compound	space group	case	functional	remark	result	experimental value
Sr₂GeS₃	#15	-	DFT (r2SCAN)	-	volume 25.8 Å³ per atom	-
dipotassium disulfide	#194	B4-type starting model	PET-OMAD-S (machine-learned potential)	-	energy of formation -0.20 eV per atom	K2S2 (P-62m): formation enthalpy -432.2 kJ/mol (298 K)
indium(III) fluoride	#167	(0001) in-plane biaxial strain of +1.5%, no out-of-plane cell relaxation	PBE0@PBE	-	computed smallest direct gap 7.054 eV	unstrained InF3 (R-3c): band gap 8.2 eV
TaTi₃Bi₂P₂	#156	-	r2SCAN+rVV10	-	reflectance at 589 nm 48.16 %; refractive index at 589 nm 3.112; extinction coefficient at 589 nm 2.665; refractive index at 193 nm 1.713; extinction coefficient at 193 nm 2.391	-
half-Heusler LiInGe	-	-	DFT-PBEsol	-	volume 20.7 Å³ per atom	-
gamma-tellurium dioxide	-	shear strain of +6.75% between the [010] and [100] directions	DFT-PBEsol	doubtful: two programs disagree under PBEsol	hole mass (harmonic mean over directions) 2.697 m_e	-
CABB double perovskite	-	-	DFT-PBEsol	-	lattice constant a 11.19 Å; density 5.038 g/cm³; mean distance to the nearest neighbour 3.002 Å; shortest distance from Br to its first shell of neighbours 2.753 Å; longest distance from Br to its first shell of neighbours 2.841 Å	a = 11.25 Å (cubic double perovskite, powder X-ray diffraction)
CaLa₂GeO₆	#148	-	MACE-MPA-0 (machine-learned potential)	-	elastic constant C44 38.24 GPa; Poisson's ratio (Hill average) 0.315; longitudinal speed of sound in a polycrystal 5.429 km/s; transverse speed of sound in a polycrystal 2.820 km/s; elastic Debye temperature 394.8 K	-